Simulation summary

[DFT (r2SCAN)] bcc Fe (space group Im-3m), neutral interstitial H (H_i), 32-atom supercell: average DOS within approximately ±0.4 eV of the Fermi level = 0.725 states/eV per atom, spin polarization around the Fermi energy = -62.27 %, total spin magnetic moment of the cell = 84 μB, maximum atom-resolved spin moment = 2.723 μB
[DFT (PBE)] ZrTiSi4 (110) (space group F222), thickness t = 6.4 Å: surface energy per unit area = 1.96 J/m2
[AM05] Cd4S3Se (11-20) (space group P3m1), thickness t = 8.5 Å: electron affinity = 4.10 eV
[DFT (PBE)] In3Al3SbP2As3 (space group P31m): harmonic average of the effective mass of holes over crystal directions = 0.141 m0, Voigt–Reuss–Hill shear modulus = 31.03 GPa, modulus of elasticity (Hill average) = 79.03 GPa, maximum phonon frequency at Γ (simulation cell) = 375.9 cm-1, InAlPAs–InAlSbAs mixing energy (P3m1 endmembers as reference) = -7.927 meV per atom, Hill-averaged Poisson ratio = 0.274
[DFT (PBEsol)] RbFeS2 (space group C2/c), (001) surface, 7.2 Å film: mean nearest-neighbour distance = 2.404 Å, film thickness t from the outermost nuclear positions = 6.747 Å, minimum interatomic distance = 2.061 Å
[DFT (PBEsol)] fluorite-type CoSi2 (space group Fm-3m), neutral Co vacancy, 24-atom cell: average DOS within approximately ±0.4 eV of the Fermi level = 0.340 states/eV per atom
[DFT (PBEsol)] Ga4Al3As6Sb (space group I-4m2): unit-cell edge length a = 4.064 Å, lattice parameter c = 40.13 Å
[DFT (PBE)] TaNbO5 (space group P1), Mo at the Nb position (MoNb), site fraction 1/4: maximum atom-resolved spin moment = 0.768 μB
[DFT (r2SCAN)] rock-salt ZrN (001) (space group Fm-3m), thickness t = 13.7 Å: surface energy per unit area = 1.55 J/m2
[DFT (PBE)] wurtzite ZnS (10-10), thickness t = 9.7 Å: E_vac − E_VBM = 5.85 eV; vs lab value: ZnS (phase not stated): ionisation energy = 7.5 eV (photothreshold)
[PBEsol+U] VCrO2Cl2 (space group Pmm2), 2D slab, thickness 1 layer: maximum atom-resolved spin moment = 2.568 μB
[SevenNet-0 (machine-learned potential)] t-BaSnF4, neutral vacancy on the Sn sublattice (VSn), 24-atom cell, chemical potentials of the pure elements (remark: doubtful: it includes the strain energy of another functional's geometry): formation energy E_f = 1.65 eV
[DFT-LDA] CaAuAs (space group P6_3/mmc), La at the Ca position (LaCa), x_La = 12.5% (remark: doubtful): total spin magnetic moment of the cell = 0.032 μB, maximum atom-resolved spin moment = 0.004 μB
[DFT (PBE)] Ni2Cu3 (10-11) (space group R-3m), thickness t = 6.5 Å: surface energy per unit area = 1.88 J/m2
[hybrid DFT (HSE06)] NaAg3Li4S4 (space group P-43m), Pb at the Li position (PbLi) (site 1 of 2), x_Pb = 12.5%: calculated largest energy gap near the Fermi level = 1.579 eV, calculated energy separation between the highest filled and lowest empty states = 0.000 eV
[DFT (PBEsol)] CoCu (space group P6_3/mmc): magnetization M = 0.77 μB per atom
[DFT (PBE)] stannite Cu2ZnGeSe4 (space group I-42m), Mg at the Cu position (MgCu), site fraction 1/8: substitutional energy = -1.35 eV
[DFT (PBEsol)] SnSiO4 (100) (space group I-4), thickness t = 10.5 Å: calculated Eg^dir = 2.551 eV
[DFT (PBE)] B1 NaCl (110), thickness t = 7.9 Å: electron affinity = 2.03 eV; vs lab value: NaCl (rock salt, Fm-3m): electron affinity = 0.5 eV (single crystal, from lowering of Na work function at Na colloids in NaCl, photoconductivity versus photoemission threshold)
[DFT-LDA] HfWO4 (100) (space group Pmn2_1), thickness t = 6.1 Å: electron affinity = 3.64 eV
[DFT (r2SCAN)] In3P2As (space group P3m1), (11-20) surface, 6.2 Å film: electron affinity = 4.46 eV
[DFT (r2SCAN)] ilmenite CdSnO3: crystallographic density Dx = 7.071 g/cc, mean nearest-neighbour distance = 2.092 Å, unit-cell edge length a = 5.490 Å, lattice parameter c = 15.07 Å, mean nearest-neighbour (NN) distance of cadmium for a coordination number of 6 = 2.353 Å; vs lab value: a = 5.454, c = 14.968 Å (ilmenite); CdSnO3 (perovskite type, Pnma): density = 7.615 g/cm³ (X-ray cell volume)
[DFT (PBEsol)] SnSi3O8 (space group C2/m): unit-cell edge length a = 8.576 Å, b-axis lattice constant = 5.681 Å, lattice parameter c = 4.359 Å, crystallographic density Dx = 5.177 g/cc, mean nearest-neighbour distance = 1.808 Å, conventional unit cell angle β = 91.63 °
[PBE0@PBE] 2H-MoTe2 (space group P63/mmc): calculated Eg^dir = 2.183 eV; vs lab value: smallest direct gap = 1.06 eV (spectroscopic ellipsometry)
[DFT (PBEsol)] HgZnO2 (11-20) (space group P3m1), thickness t = 10.0 Å: E_vac − E_VBM = 6.16 eV
[PBE+D3(BJ)] HfZrTiSe6 (space group Cm), 2D slab, thickness 1 layer: ΔEf = -1.14 eV/atom
[DFT (PBEsol)] ZrTiGe2O8 (space group Immm): mean nearest-neighbour (NN) distance of zirconium for a coordination number of 6 = 2.062 Å
[DFT (r2SCAN)] In4Te3 (space group R-3m): unit-cell edge length a = 4.361 Å, lattice parameter c = 39.12 Å
[PBE+D3(BJ)] Sn3PtS6Se2 (space group P1), Cl at the Se position (ClSe) (next to 1 Pt and 2 Sn), site fraction 1/4: substitutional energy = -0.24 eV
[HSE06@PBE] wurtzite ZnO (10-10), thickness t = 5.6 Å: E_vac − E_VBM = 7.38 eV; vs lab value: ionisation energy = 7.82 eV ((10-10) face)
[DFT-LDA] InBP2 (space group P3m1): average DOS within approximately ±0.2 eV of the Fermi level = 0.107 states/eV per atom
[r2SCAN+D3(BJ)] InTe (space group R3m), 2D slab, thickness 1 layer: cleaving energy = 0.24 J/m2